Simulation summary

Compound  Space group  System  Theory  Remark  Result  lab value
BeCl2  P-3m1  -  r2SCAN+D3(BJ)  -  mean atomic volume 17.2 Å^3/atom  BeCl2 (Ibam): volume = 22.58 Å³/atom (diffraction)
orthorhombic MgSiN2  Pna21  +1% biaxial strain in the (010) plane  r2SCAN  -  mean atomic volume 10.7 Å^3/atom  -
hexagonal CdSe  -  uniaxially strained by +1.5% along [0001]  PBE+D3  -  energy relative to the unstrained structure 0.926 meV/atom; uniaxial stress (+ tensile, − compressive) 0.810 GPa  -
Ti3V2N5  R-3m  at 10 GPa  r2SCAN  -  mean atomic volume 8.9 Å^3/atom  -
Ba2PCl  R-3m  +4.5% uniaxial strain along [1-100], other dimensions held  LDA  -  energy relative to the unstrained structure 12.50 meV/atom; uniaxial stress (+ tensile, − compressive) 2.726 GPa  -
TaW4CN4  P-6m2  +1% biaxial strain in the (0001) plane  PET-OMAD-S (machine-learned potential)  -  mean atomic volume 10.4 Å^3/atom  -
zinc-blende AlP  F-43m  -0.8% (001) biaxial strain  r2SCAN  without LO-TO splitting  highest optical phonon frequency at Γ 446 1/cm  unstrained AlP (zincblende, F-43m): zone-centre TO phonon = 54.5 meV
monoclinic Rb2MoO4  -  uniaxially strained by +0.75% along [100]  PET-OMAD-S (machine-learned potential)  -  mean atomic volume 20.1 Å^3/atom  unstrained Rb2MoO4 (C2/m): volume = 20.24 Å³/atom (diffraction)
CaZn2PSb  Pmmm  -  PET-MAD-S 1.6 (machine-learned potential)  -  formation energy from the elements -0.49 eV per atom  -
ordered Sn0.25Si0.75  R3  -  GFN1-xTB (tight binding)  -  mean atomic volume 23.7 Å^3/atom  -
ordered WSe1.5Te0.5  -  nanosheet  PBEsol  doubtful  valence band maximum below the vacuum level 4.84 eV  -
tetragonal ZrOS  P4/nmm  +0.75% (001) biaxial strain  PBEsol  -  directionally averaged hole effective mass (harmonic mean) 0.461 m_0  -
Nb6AlSiC4  P-6m2  +3% shear, axes [11-20] and [1-100]  r2SCAN  -  density of electronic states g(E) within roughly 0.4 eV on either side of the Fermi level 0.360 states/eV per atom; energy relative to the unstrained structure 4.453 meV/atom; shear stress τ 3.563 GPa  -
AsO2  P42/mnm  -  rVV10  -  density of electronic states g(E) within roughly 0.2 eV on either side of the Fermi level 0.323 states/eV per atom  -
GaAl2As3  P3m1  +1% (0001) biaxial strain  GFN1-xTB (tight binding)  -  mean atomic volume 22.7 Å^3/atom  -
Au2Cu  P-3m1  -0.75% biaxial strain in the (0001) plane  PBE  doubtful  mean in-plane stress σ∥ (positive = tensile) -1.351 GPa  -